First-principles data

VW₂ intermetallic (space group I4/mmm) by BEEF-vdW → mean atomic volume 15.2 Å3/atom
boron monoselenide (BSe) (space group R3̄m), -0.8% biaxial strain in the (0001) plane by r²SCAN+D3(BJ) → unit-cell edge length a 3.226 Å, mean nearest-neighbour distance 1.880 Å, minimum distance from B to its nearest neighbors 1.680 Å, longest center-to-vertex distance in the B coordination polyhedron 1.680 Å, out-of-plane strain ε⊥ for the (0001) orientation 0.304 %
CdI2-type silicon disulfide, -0.5% uniaxial strain along [11-20] by HSE06+D3 (remark: without LO-TO splitting) → ω_max(Γ) 598 cm-1 [experiment: unstrained SiS2 (bulk chain structure of edge-sharing tetrahedra, Ibam): highest zone-centre phonon = 630 cm⁻¹ (Raman)]
NaKSe (sodium potassium selenide) (space group P4/nmm) by hybrid DFT (HSE06) → theoretical VBM–CBM gap 2.29 eV
Cd₂Zn₄Se₄STe (space group P1) by hybrid DFT (HSE06) → theoretical VBM–CBM gap 2.14 eV
GaPOS3 (space group P1), +2.4% uniaxial strain along [001], other dimensions held by DFT-PBEsol → elastic strain energy 1.650 meV per atom, longitudinal stress in uniaxial tension (+) or compression (−) 1.065 GPa
KLa₂FeO₆ (potassium lanthanum iron oxide) (space group R3̄) by TASK → theoretical VBM–CBM gap 1.60 eV
Mg2Cd5STe6 (space group R3m) by hybrid DFT (HSE06) → theoretical VBM–CBM gap 1.28 eV
MgYZn₂Al intermetallic (space group I4̄m2) by OFR2 → formation enthalpy -0.34 eV/atom
Cu6SiO8 (space group F-43m) by SCAN → magnetic moment 0.40 μB per atom
ScCoPtAg intermetallic (space group Pmmm) by optB88-vdW+SOC → N(E) within ~0.4 eV of EF 0.814 states/eV per atom, maximum spin magnetic moment on a single atom 0.924 μ_B, max. abs. orbital moment on a single atom 0.042 μ_B
post-perovskite calcium stannate by rigid-ion Morse (force field) → relative energy E_rel (reference: R3̄ structure) -9.96 meV per atom
TiPtS2Se2 (space group P-3m1), at 6 GPa by r²SCAN+D3(BJ) → (V − V0)/V0 -10.90 %
MoCu intermetallic (space group P4/mmm) by hybrid DFT (HSE06) → N(E) within ~0.2 eV of EF 0.546 states/eV per atom, average band velocity magnitude at EF 7.098 10⁵ m/s
CuNbO₃ (copper niobium oxide) (space group C2/m) by DFT-PBEsol (remark: doubtful) → ε∞ (isotropic average) 6.421, polarization-averaged long-wavelength refractive index 2.534
SnHfSiGeO₇ (space group P1), -3.6% uniaxial strain along [001] by DFT-PBEsol → mean atomic volume 12.9 Å3/atom
RuNiCu intermetallic (space group P4mm) by SevenNet-0 (machine-learned potential) → elastic constant C44 57.85 GPa, Voigt-Reuss-Hill Poisson ratio ν_VRH 0.404, longitudinal acoustic velocity (polycrystalline average) 5.059 km s⁻¹, S-wave velocity of the polycrystalline material 2.033 km s⁻¹, θD from the mean sound velocity 296.4 K
LaHAt2 (space group P63/mmc) by PET-MAD-S 1.6+D3(BJ) (machine-learned potential) → elastic constant C44 8.95 GPa, Voigt-Reuss-Hill Poisson ratio ν_VRH 0.257
TaAu₂ intermetallic (space group P6/mmm) by PBEsol+SOC → wavenumber of the lowest-lying optical phonon at the Brillouin zone centre (negative if imaginary) 45.50 cm-1
CsTlY₂Se₄ (cesium thallium yttrium selenide) (space group P6̄m2) by DFT-PBEsol → static dielectric constant 15.6
AsGa₂Al₂N₅ (space group R3m), on the lattice of InGa2Al2N5 by DFT (r2SCAN) → wavenumber of the lowest-lying optical phonon at the Brillouin zone centre (negative if imaginary) -86.12 cm-1
Sc₃AsS₂Se₄ (space group Cm), +2.25% uniaxial strain along [010] by rVV10 → mean atomic volume 23.6 Å3/atom
SnSiC (space group Imm2) by PET-OMat-S (machine-learned potential) → wavenumber of the lowest-lying optical phonon at the Brillouin zone centre (negative if imaginary) 85.84 cm-1
MgZnSSe (space group P-4m2) by r²SCAN+D4 → mean atomic volume 22.5 Å3/atom